1. WZ InP, uniaxial strain ∥ [0001]: +3%: DFT-r2SCAN electron effective mass 0.07 m_0; vs measured: InP (P63mc): electron mass 0.078 m_e (nanostructure, along c, magneto-photoluminescence up to 29 T)